Simulation summary

| formula | symmetry | case | measured | theory | remark | result |
|---|---|---|---|---|---|---|
| Hf4GeSb7 | Pm | - | - | DFT (r2SCAN) | - | bulk elastic modulus 96 GPa |
| eulytine (bismuth orthosilicate) | - | - | optical gap 4.35 eV (single crystal, transmission cut-off wavelength) | hybrid DFT (HSE06) | - | calculated Eg 5.33 eV |
| α-cristobalite SiO2 | P41212 | - | SiO2 (P42/mnm): optical gap 8.75 eV (single crystal, 290 K, optical absorption threshold) | hybrid DFT (HSE06) | - | calculated minimum direct energy gap 7.63 eV |
| Sr3CuZn3 | Imm2 | - | - | DFT (r2SCAN) | - | G 11 GPa; elastic modulus (E) 30 GPa |
| CePa2O7 | R-3m | - | - | hybrid DFT (HSE06) | - | calculated Eg 3.14 eV |
| LiSb3O4I2 | Amm2 | - | - | DFT (r2SCAN) | - | ε∞ (r2SCAN) 6.91 |
| 6H-strontium manganite | - | - | - | DFT (r2SCAN) | - | net spin moment 0.00 Bohr magnetons per atom |
| MgFeV(P2O7)2 | P1 | - | - | r2SCAN+U | - | atomic volume 12.4 Å³ per atom |
| ZnAlAsS (010) surface | Pca21 | - | - | the study of adsorption in HSE06 (starting from r2SCAN's structures) | - | HSE06-calculated sulfur adsorption energy ΔE_S 1.31 eV |
| zinc-blende ZnSe | F-43m | interstitial Ag | - | the study of a defect (r2SCAN, against HSE06's band edges) | - | formation energy of the defect with the Fermi level at mid-gap, under growth conditions that favour it 1.63 eV; energy to form the interstitial from its elemental reservoir at a mid-gap Fermi level 1.63 eV |
| Ta3GeC | Cmcm | - | - | DFT (r2SCAN) | - | bulk elastic modulus 243 GPa |
| InAl2P3 | Cc | - | - | HSE06+D3 | - | enthalpy of formation -0.55 eV atom⁻¹ |
| Tb2Ir2Pb | C2/c | - | - | DFT (r2SCAN) | 4f moments left out | net spin moment 0.00 Bohr magnetons per atom |
| SmTiGe | I4/mmm | - | volume 21.49 Å³/atom (diffraction) | DFT (r2SCAN) | - | atomic volume 22.1 Å³ per atom |
| Ag2S3 (010) surface | Fdd2 | - | - | r2SCAN+rVV10 | - | surface formation energy 0.33 J m-2 |
| GeI2Cl (011) surface | C2/m | - | - | r2SCAN+rVV10 | - | surface formation energy 0.11 J m-2 |
| SrCu3Sb2 | C2/m | - | - | DFT (r2SCAN) | - | transport spin polarization (negative if minority spins dominate) 0.00 %; lowest intraband plasma frequency over all polarization directions 1.92 eV; highest Drude plasma frequency along any direction 3.91 eV; product of bulk resistivity and electron mean free path 29.8 10⁻¹⁶ Ω m²; resistivity × electron MFP, best axis 20.0 10⁻¹⁶ Ω m²; resistivity–mean free path product along the least favorable axis 67.2 10⁻¹⁶ Ω m² |
| SiSeS | P21/c | silicon-site boron | - | the study of a defect (r2SCAN+rVV10, against HSE06's band edges) | - | dopant formation energy at mid-gap 0.44 eV |
| Cs3CaCu4(SO4)8 | P1 | - | - | r2SCAN+U, from the elastic constants | - | S-wave velocity VS of the polycrystalline aggregate 2.10 km/s; elastic Debye temperature 277 K |
| spinel magnesium scandium selenide | - | - | band gap 2.3 eV (powder, optical absorption) | hybrid DFT (HSE06) | - | calculated minimum direct energy gap 2.02 eV |
| NaCl-type thorium monocarbide | - | - | - | DFT (r2SCAN) | - | atomic volume 19.3 Å³ per atom |
| HfCuGe2 | P4/nmm | - | - | r2SCAN+rVV10 | - | average surface energy γ_avg of the Wulff particle 1.819 J m-2; area fraction of the dominant facet family in the Wulff shape 20 %; Wulff shape flatness 1.01; crystal elongation from the Wulff construction 1; sphericity of the equilibrium crystal shape 0.97; formation energy ΔEf for a 5 nm crystallite -0.220 eV atom⁻¹ |
| Ru4Ir3 | R-3m | - | - | DFT (r2SCAN) | - | atomic volume 13.8 Å³ per atom |
| Ta3C | R-3m | single tellurium impurity atom | - | DFT (r2SCAN) | - | heat of solution of tellurium on the carbon sublattice 6.42 eV; heat of solution of tellurium on the carbon sublattice at the solubility limit 7.24 eV; Te_C defect relaxation volume ΔV_rel 21.6 Å3 |
| Zr2TiAl | Fm-3m | - | - | DFT (r2SCAN) | - | highest magnetic moment on any atom 1.61 Bohr magnetons; magnetisation μ0M 0.36 T; magnitude of the spin polarisation of the Fermi-level density of states 39 %; magnetic energy difference ΔE = E_other − EFM (lowest-energy other order) 11 meV per magnetic atom |
| copper tantalum telluride (Cu3TaTe4) | P-43m | - | - | hybrid DFT (HSE06) | - | calculated Eg 0.60 eV |
| Mg4NiO4(OH)2 | R-3m | - | - | r2SCAN+U+rVV10 | - | atomic volume 8.6 Å³ per atom |
| CaBiO2Cl | P21/m | - | - | DD-RSH-CAM with spin-orbit coupling | - | calculated Eg 5.55 eV |
| Y2Ge | Pnma | - | - | DFT (r2SCAN) | - | highest magnetic moment on any atom 0.41 Bohr magnetons; magnetisation μ0M 0.28 T; magnitude of the spin polarisation of the Fermi-level density of states 8 %; magnetic energy difference ΔE = E_other − EFM (lowest-energy other order) 20 meV per magnetic atom |
| ScTaC | Pmmn | (001) surface | - | r2SCAN+rVV10 | - | surface formation energy 1.45 J m-2 |
| cobalt metaborate (CoB2O4) | C2/c | - | - | r2SCANh | - | atomic volume 7.8 Å³ per atom |
| α-ferrous sulfate | - | - | - | r2SCAN+U | - | bulk elastic modulus 73 GPa |